Mo2Se3Te, neutral Te vacancy in a sheet, 36-atom cell, from the pure elements
functional: PBEsol
formation energy: 2.04 eV

Au2 Y1 (#139), zinc at the gold position, 1-in-18 replacement
functional: r2SCAN+D3(BJ)+SOC
density of states within about 0.4 eV of the Fermi level: 0.348 states/eV per atom

ferroelectric orthorhombic zirconia
functional: DD-r2SCANH
theoretical widest gap near the Fermi level: 6.215 eV
theoretical gap between filled and empty levels: 6.215 eV
experimental value: ZrO2 (phase not stated): band gap 5.8 eV

Ru2Rh3Pt4 (C2/m), (001) surface, 11.6 Å film
functional: HSE06
theoretical band gap: 0.00 eV

Co4 Nb1 Pt1 (#216), neutral platinum monovacancy, 24-atom supercell, referenced to the pure elements
functional: r2SCAN
formation energy: 3.20 eV

S1 Se7 Sn2 Ti2 (#1), neutral selenium monovacancy (site 2 of 5), 36-atom supercell, referenced to the pure elements
functional: r2SCAN+D3(BJ)
remark: doubtful: it includes the strain energy of another functional's geometry
formation energy: 0.31 eV

Ca2 H6 Ru1 (#225)
functional: HSE06
theoretical band gap: 3.93 eV

tantalum ditelluride (#8)
functional: OFR2
density of states within about 0.4 eV of the Fermi level: 0.620 states/eV per atom

Al3 Ga1 In4 N8 (#8), neutral gallium-on-aluminum antisite (site 1 of 3), 32-atom supercell, referenced to the pure elements
functional: r2SCAN+D4
formation energy: 1.86 eV

LaAu4AgGa2 (R-3m), (11-20) surface, 8.9 Å film
functional: PBEsol
remark: doubtful
density of states within about 0.2 eV of the Fermi level: 0.442 states/eV per atom

Hf1 Se4 Te1 (#10), free-standing 2D crystal, 2-layer
functional: rVV10
cleavage energy: 0.39 J/m²

LiTl2TiCl6 (R-3)
functional: r2SCAN
remark: doubtful: the run may have ended in a false, metastable or unconverged electronic or spin state
density of states within about 0.4 eV of the Fermi level: 0.289 states/eV per atom

Al4 Ni5 Sc1 (#123), silver at the nickel position (14-fold site), 1-in-20 replacement
functional: HSE06
substitution energy: 1.72 eV

Ca1 Ni1 Rh1 Si2 (#119), (100)-oriented surface, 7.9 Å slab
functional: r2SCAN
surface energy: 1.58 J/m²

Ge2 In3 Ru1 Y3 (#189)
functional: PET-OMAD-S (machine-learned potential)
bulk modulus: 84 GPa

hafnium oxide (#125)
functional: HSE06
theoretical band gap: 5.84 eV
experimental value: HfO2 (monoclinic, P21/c): band gap 5.7 eV

Al2 Pd1 Zr2 (#127)
functional: PBEsol
formation energy: -0.63 eV per atom

silver antimony sulfide (#62), lead at the antimony position, 1-in-8 replacement
functional: r2SCAN
substitution energy: 0.02 eV

Al3 Ga3 In1 Sb7 (#44), neutral gallium monovacancy (site 3 of 3), 28-atom host supercell
functional: PBEsol
theoretical widest gap near the Fermi level: 0.240 eV
theoretical gap between filled and empty levels: 0.000 eV

cuprite (cuprous oxide), germanium at the copper position, dopant: Ge, 6.25%
functional: r2SCAN
lattice constant a: 4.291 Å
mean distance from the doped site to its 2 nearest neighbours: 2.145 Å
change in volume per atom: 2.004 %

Br1 In8 S11, free-standing 2D crystal
functional: HSE06
remark: doubtful
work function: 4.07 eV

Ag1 Sc1 Sr1 Te3 (#11)
functional: HSE06
lattice constant a: 8.638 Å
lattice constant b: 4.327 Å
lattice constant c: 9.893 Å
density: 5.793 g/cm³
mean distance to the nearest neighbour: 2.944 Å
β of the conventional cell: 104.9 °

MoRh2Co (I4/mmm), (100) surface, 5.6 Å film
functional: PBEsol+DMFT
largest lasting moment of a d shell in the paramagnet: 1.601 μB
largest instantaneous moment of a d shell: 1.896 μB
mass enhancement of the quasiparticles: 3.333

Al2 B1 Fe6 (#189)
functional: LDA
net magnetic moment: 1.32 μB per atom

BaSi2 (P6/mmm), (10-11) surface, 8.7 Å film
functional: HSE06
theoretical band gap: 0.00 eV
experimental value: bulk BaSi2 (Pnma): band gap 1.24 eV (diffuse reflectance)

Au2 Cu3 In1 (#189), (101̄0)-oriented surface, 17.0 Å slab
functional: HSE03
remark: doubtful: the cells may differ in a second way, such as a distortion that only some of them made, so their differences needn't come from the stated change
density of states within about 0.2 eV of the Fermi level: 0.249 states/eV per atom

NaReO4 (I41/a), (001) surface, 8.7 Å film
functional: SCAN
electron affinity: 4.59 eV

Pb4SSe2Te (P4/mmm), (110) surface, 6.2 Å film
functional: HSE06
surface energy: 0.06 J/m²

Fe2 La1 O12 Sr3 Ta2 (#1)
functional: r2SCAN+rVV10
density of states within about 0.4 eV of the Fermi level: 0.159 states/eV per atom
spin polarisation near the Fermi level: -100 %
largest spin moment on one atom: 3.843 μB

ordered HfS₁.₆Se₀.₄, neutral hafnium monovacancy (next to 4 S and 2 Se) in a sheet, 30-atom host supercell
functional: HSE12s
remark: doubtful: the moment doesn't fit the electron count, so bands are partly filled on this k-mesh
theoretical widest gap near the Fermi level: 0.986 eV
theoretical gap between filled and empty levels: 0.000 eV
net spin moment of the cell: 1 μB
largest spin moment on one atom: 0.509 μB

wurtzstannite copper zinc silicon selenide, arsenic at the silicon position, 1-in-4 replacement
functional: vdW-DF2
remark: doubtful: it includes the strain energy of another functional's geometry
substitution energy: 1.38 eV

Co2AlSi2 (P-3m1), Pt substituting for Al, 1 in 6
functional: HSE06
density of states within about 0.4 eV of the Fermi level: 0.295 states/eV per atom